Benchmark for TlSbTe2 (R-3m)

Lattice constant c: lab: 23.303 Å (diffraction); 23.302 Å (CsCl2I type); 23.2 Å (F5_1) | calculated: DFT (PBEsol) 22.98 Å; DFT (r2SCAN) 23.74 Å; DFT (PBE) 23.83 Å
Lattice thermal conductivity at 300 K: lab: 0.6 W/(m K) (thermal conductivity, α-NaFeO2 type, lattice part) | calculated: r²SCAN+rVV10 1.1 W/(m K)
Density: lab: 7.26 g/cm³; 7.34 g/cm³ (X-ray density) | calculated: DFT (PBE) 6.937 g/cm³; r²SCAN+rVV10 7.25 g/cm³; DFT (r2SCAN) 7.05 g/cm³; DFT (PBEsol) 7.451 g/cm³; r²SCANh 7.08 g/cm³; rev-vdW-DF2 7.14 g/cm³; HSE06+D3 7.65 g/cm³; hybrid DFT (HSE06) 7.1 g/cm³
Volume: lab: 32.93 Å³/atom (diffraction) | calculated: DFT (PBE) 34.79 Å³/atom; DFT (r2SCAN) 34.22 Å³/atom; rev-vdW-DF2 33.81 Å³/atom; rSCAN 34.28 Å³/atom; DFT (PBEsol) 32.39 Å³/atom; PET-OMAD-S (machine-learned potential) 32.21 Å³/atom; r²SCANh 34.09 Å³/atom; HSE06+D3 31.54 Å³/atom; hybrid DFT (HSE06) 34 Å³/atom; PET-OMat-S (machine-learned potential) 34.99 Å³/atom; r²SCAN+rVV10 33.29 Å³/atom; mBEEF 33.69 Å³/atom; SevenNet-l3i5 (machine-learned potential) 34.76 Å³/atom; DFT-LDA 31.01 Å³/atom
Lattice constant a: lab: 4.439 Å (F5_1); 4.425 Å (diffraction) | calculated: DFT (PBE) 4.498 Å; DFT (r2SCAN) 4.467 Å; DFT (PBEsol) 4.418 Å